crystal  space group  case  method  result  experimental value
CdHgZnSe3  Cm, #8  -  Stillinger-Weber (force field)  volume 26.1 Å³ per atom  -
HfZr4O10  I4/mmm  -0.75% biaxial strain in the (001) plane  SCAN  electron effective mass 0.82 electron masses  -
wurtzite AlN  P63mc  -  PBEsol  volume 10.5 Å³ per atom  volume 10.43 Å³/atom (diffraction)
InAl  Cmmm, #65  -  LDA  volume 20.6 Å³ per atom  -
Ti2InCN2  Cm, #8  -  PBE  lattice constant a 13.79 Å; lattice constant b 3.128 Å; lattice constant c 6.347 Å; density 6.254 g/cm³; mean distance to the nearest neighbour 2.134 Å; β of the conventional cell 103.5 °  -
MgSO4  I-4, #82  -  PBEsol  static dielectric constant 3.5  MgSO4 (phase not stated): static permittivity 8.2 (at 1.6 MHz)
Co7Si4  P-6m2, #187  FM state  WC  spin polarisation near the Fermi level -27.10 %; largest spin moment on one atom 1.058 μB  -
SnTeO4  Cmmm, #65  -  PBE+D3(BJ)  electron effective mass 0.42 electron masses  -